ordered Ga0.8Al0.2P (Imm2), lattice parameters set to Ga4AlAs5 values | rVV10 | computed VBM–CBM gap: 0.98 eV
ordered CaCuSi0.5Ge0.5 (P-6m2) | WC | computed VBM–CBM gap: 0.00 eV
RbBa2O6At (R-3) | HSE06 | computed VBM–CBM gap: 3.14 eV
Sn2Si2CGe3 (Amm2), at a pressure of 4 GPa | PBEsol | computed VBM–CBM gap: 0.00 eV
Ba3Lu2O7 (I4/mmm), -1% biaxial strain in the (110) plane | HSE06 | computed VBM–CBM gap: 0.00 eV
ordered Sr2.5Ca0.5Ag2In (C2/m) | HSE06 | computed VBM–CBM gap: 0.00 eV
Sn4Se3S3 (P2/m) | HSE06 | computed VBM–CBM gap: 0.00 eV
CuInNO (Pmc2_1) | HSE06 (remark: doubtful: a missing or small moment may come from starting with too little spin, or none) | computed VBM–CBM gap: 0.00 eV
ordered In0.5Ga0.5As0.5Sb0.5 (Pmm2), -1.5% uniaxial strain parallel to [100] | LDA | computed VBM–CBM gap: 0.00 eV
Mg4Au4GaHg3 (P-43m) | rev-vdW-DF2 | computed VBM–CBM gap: 0.00 eV
LiY2AuO2Te2 (P-4m2) | OFR2 | computed VBM–CBM gap: 0.77 eV
Pb4At5I3 (Cm) | HSE06 | computed VBM–CBM gap: 2.38 eV
CaCu4Cd (F-43m), lattice parameters set to CaCu4In values | HSE06 | computed VBM–CBM gap: 0.00 eV
ZrNi5 (Cmmm), +1.6% uniaxial strain along [010] | HISS | computed VBM–CBM gap: 0.00 eV; vs measured: unstrained ZrNi5 (AuBe5 type, F-43m): band gap 0 eV (a metal, no gap)
Ba4N2HI (R-3m), +1.5% uniaxial strain parallel to [0001] | HSE06 | computed VBM–CBM gap: 2.05 eV
Ba2LaTaO6 (R-3) | vdW-DF2 | computed VBM–CBM gap: 3.67 eV
SrHfF6 (Fm-3m) | r2SCAN | computed VBM–CBM gap: 8.05 eV
MoNb (Fd-3m) | LDA | computed VBM–CBM gap: 0.00 eV
LiIBr2 (P6_3/mmc) | HSE06 | computed VBM–CBM gap: 1.76 eV
BeMg2Zn2Te5 (R3m), +2.4% strain along the [1-100] axis, no transverse cell relaxation | DSH | computed VBM–CBM gap: 3.02 eV
MgIn2Se4 (P-42m) | revPBE0 | computed VBM–CBM gap: 2.75 eV
Ga2NAs (R3m) | HISS | computed VBM–CBM gap: 0.00 eV
BaTiF6 (R-3m), -1.2% uniaxial strain parallel to [11-20] | evGW@r2SCAN | computed VBM–CBM gap: 10.77 eV
Ti3Rh2Pd (P4/mmm) | WC | computed VBM–CBM gap: 0.00 eV
LaCO3F (P-62m) | HISS+SOC | computed VBM–CBM gap: 7.84 eV
InGa2AlP4 (P-42m), +0.5% biaxial strain in the (001) plane | HSE06 | computed VBM–CBM gap: 2.17 eV
RbKHgSe (I-4m2) | DD-RSH-CAM | computed VBM–CBM gap: 2.96 eV
Na2LiRhCl6 (R3), -0.8% uniaxial strain along [0001] | optB88-vdW | computed VBM–CBM gap: 1.94 eV
NaScAg2Cl6 (R3), (0001) in-plane biaxial strain of -0.75% | DD-RSH-CAM | computed VBM–CBM gap: 6.28 eV
AlSiS3 (P-31m) | r2SCAN | computed VBM–CBM gap: 2.18 eV
YCd2AsO6 (R3) | DD-RSH-CAM | computed VBM–CBM gap: 4.77 eV
α-PtO2 (P6_3mc), ε_biax = +2% in the (0001) plane, all other strains zero | evGW@r2SCAN | computed VBM–CBM gap: 2.94 eV; vs measured: PtO2 (P-3m1): band gap 1.3 eV (film, optical)